Computed values

compound	symmetry	case	theory	remark	result	lab value
cubic CrTi$_3$N$_4$	#221	-	AM05	-	net spin moment 0.3 Bohr magnetons per atom	-
tetragonal PtBa$_3$O$_4$	#139	-	HSE06 hybrid DFT	doubtful	reciprocal of the direction-averaged inverse hole effective mass 2.603 m_0	-
monoclinic Pt$_2$Ta$_2$HfS$_{10}$	#12	-	TM	-	average DOS within approximately ±0.4 eV of the Fermi level 0.296 states/eV per atom	-
cubic InNiAu	#216	-	BEEF-vdW	-	formation energy per atom 0.1 eV/atom	-
cubic cadmium(II) selenide	#216	ε$_{biax}$ = -2% in the (110) plane	PET-OMat-S (machine-learned potential)	without LO-TO splitting	maximum zone-center phonon frequency (no LO-TO splitting) 163 cm-1	unstrained CdSe (zincblende, F-43m): zone-centre TO phonon = 169 cm⁻¹ (300 K)
tetragonal ScCa$_2$O$_3$Cl	#129	-	MACE-MPA-0 (machine-learned potential)	-	atomic volume 16 Å3/atom	-
chalcopyrite beryllium silicon nitride	-	at 2.5 GPa	r2SCAN meta-GGA	-	unit-cell parameter a 4.039 Å; c 8.095 Å; mass density 3.276 g cm⁻³; average nearest-neighbor distance 1.744 Å; smallest first-neighbour distance of silicon 1.737 Å; maximum distance from Si to its first-shell neighbors 1.737 Å	BeSiN2 (wurtzite, P63mc) at ambient pressure: density = 3.24 g/cm³ (X-ray density)
trigonal Al$_2$GaN$_3$	#156	-3% strain along [0001], no Poisson relaxation	HSE06 hybrid DFT	-	calculated min. direct gap 4.671 eV	Al2GaN3 (alloy, P63mc): band gap = 4.87 eV (film, optical transmittance and reflectance)
NbAu5	Cmmm	-0.8% uniaxial strain along [001]	r2SCAN meta-GGA	-	average DOS within approximately ±0.2 eV of the Fermi level 0.783 states/eV per atom; strain-induced change in total energy 0.050 meV atom⁻¹; uniaxial stress (tension positive) -0.326 GPa	-
tetragonal BiCa$_3$BrCl$_2$	#123	-	r2SCAN+D4	-	atomic volume 31 Å3/atom	-
CrAl4	Im-3m	-	MACE-MPA-0 (machine-learned potential)	-	min. optical phonon freq. at Γ (imag. as negative) -92.13 cm-1	-
monoclinic AlTa	#11	-	r2SCAN meta-GGA	-	atomic volume 17 Å3/atom	-
rhombohedral ordered In$_{0.2}$Al$_{0.8}$P$_{0.2}$As$_{0.8}$	#160	ε$_{biax}$ = +3% in the (0001) plane	DFT (PBEsol)	without LO-TO splitting	maximum zone-center phonon frequency (no LO-TO splitting) 419 cm-1	-
monoclinic Lu$_2$Ti$_2$O$_7$ (lutetium dititanate)	#12	-	AM05	-	reciprocal of the direction-averaged inverse hole effective mass 1.256 m_0	-
Mg2AlNbO6	R3	-	DFT (PBEsol)	-	min. optical phonon freq. at Γ (imag. as negative) 208.0 cm-1	-
tetragonal PtRh	#123	-	DFT-LDA	without LO-TO splitting	maximum zone-center phonon frequency (no LO-TO splitting) 226 cm-1	-
zinc-blende GaSb	F-43m	-	PET-MAD-S 1.6+D3(BJ) (machine-learned potential)	-	atomic volume 28 Å3/atom	-
orthorhombic Sn$_2$Si	#74	-	DFT-LDA	-	calculated band-gap energy 0.0 eV	-
triclinic AgYNa$_2$I$_2$Br$_4$	#1	-	DFT (PBEsol)	-	reciprocal of the direction-averaged inverse hole effective mass 1.098 m_0; shear modulus (VRH average) 5.91 GPa; polycrystalline Young's modulus (Hill) 15.84 GPa; maximum phonon frequency at Γ (simulation cell) 201.8 cm-1; Poisson's ratio (Voigt–Reuss–Hill average) 0.341; polycrystalline longitudinal elastic wave velocity v$_l$ 2.422 km/s	-
orthorhombic NiCuRu$_2$	#25	-	MACE-MPA-0 (machine-learned potential)	-	shear modulus (VRH average) 97.20 GPa; polycrystalline Young's modulus (Hill) 253.0 GPa; Poisson's ratio (Voigt–Reuss–Hill average) 0.301; polycrystalline longitudinal elastic wave velocity v$_l$ 5.702 km/s; isotropic aggregate V$_S$ 3.041 km/s; Debye characteristic temperature from elastic data 432.2 K	-
orthorhombic NaYSTe	#65	-	r2SCAN-L	-	reciprocal of the direction-averaged inverse hole effective mass 0.357 m_0	-
rhombohedral Cu$_3$Rh$_2$	#166	ε$_{biax}$ = +1.5% in the (0001) plane	HSE06 hybrid DFT	-	atomic volume 13 Å3/atom	-
cubic CH$_4$ (methane)	#217	at 2 GPa	PBEsol+D3(BJ)	without LO-TO splitting	maximum zone-center phonon frequency (no LO-TO splitting) 3093 cm-1	-
tetragonal Sc$_4$SbS$_4$	#87	-	SCAN	-	atomic volume 21 Å3/atom	-